Simulation summary

1. YNiSn2O7 [Cmme]: DFT (r2SCAN) largest spin moment on one atom 0.960 μB
2. Al3AgGd [I4mm]: DFT (PBEsol) largest spin moment on one atom 6.812 μB
3. NiCoZnO4 [Imma]: hybrid DFT (HSE06) largest spin moment on one atom 0.926 μB
4. AlCrSrO4 [C2]: PBE+U largest spin moment on one atom 2.900 μB
5. VHfO4 [Pc]: DFT (r2SCAN) largest spin moment on one atom 1.023 μB
6. CoFeCdF6 [C2/c]: DFT (r2SCAN) largest spin moment on one atom 3.720 μB
7. NaLiMn4S8 [F-43m], -0.5% biaxial strain in the (110) plane: DFT (PBEsol) largest spin moment on one atom 2.505 μB, energy relative to the unstrained cell 0.240 meV/atom, mean in-plane stress, positive in tension -0.416 GPa
8. Mn2Sb2Te5 [P-3m1]: HSEsol largest spin moment on one atom 4.485 μB
9. CrIrSr4O8 [Cmmm]: DFT (r2SCAN) largest spin moment on one atom 2.540 μB
10. Ti2NbHfO8 [Pmmm]: DFT (r2SCAN) largest spin moment on one atom 0.331 μB
11. Co16Ta6Ge7 [Fm-3m]: DFT (PBE) largest spin moment on one atom 0.000 μB
12. MnRbSb [P4/nmm], +3% isotropic strain within the (001) plane: DFT (PBE) largest spin moment on one atom 3.752 μB; vs measured: unstrained MnRbSb (P4/nmm): ordered moment 4.22 μB (for Mn, at 9.9 K, by neutron diffraction)
13. Re2O4Cl5 [P1], +0.75% isotropic strain within the (001) plane: DFT (PBEsol) largest spin moment on one atom 0.719 μB
14. LuV4Fe2Si6 [Immm]: DFT (PBE) largest spin moment on one atom 1.440 μB
15. MnLiF3 [R-3]: WC (remark: not the ground state) largest spin moment on one atom 4.462 μB
16. Fe2KF6 [C2/c]: DFT (r2SCAN) largest spin moment on one atom 4.170 μB
17. CrSBr [Pmmn]: r²SCAN+rVV10 largest spin moment on one atom 3.055 μB; vs measured: ordered moment 3.09 μB (orthorhombic FeOCl-type, for Cr, 1.8 K, neutron powder diffraction)
18. V2CoO6 [C2/m]: DFT (PBEsol) largest spin moment on one atom 2.320 μB; vs measured: ordered moment 4.77 μB (for Co, 4 K, neutron powder diffraction)
19. spinel Cr2FeO4, +1% isotropic strain within the (001) plane: r²SCAN+rVV10 largest spin moment on one atom 3.232 μB
20. EuTl2 [P63/mmc]: DFT (PBE) largest spin moment on one atom 6.821 μB
21. CrMn2Sr5O10 [I4/mmm]: PBE+U largest spin moment on one atom 3.580 μB
22. NbCrO4 [Cmmm], collinear AFM, moments changing sign from one (110) plane to the next: hybrid DFT (HSE06) largest spin moment on one atom 2.466 μB
23. FeBi2ScO6 [R3]: optB88-vdW (remark: not the ground state) largest spin moment on one atom 3.927 μB
24. O3-type CrNaO2, -3% [1-100] uniaxial strain, lateral dimensions fixed: DFT (PBE) (remark: not the ground state) largest spin moment on one atom 2.693 μB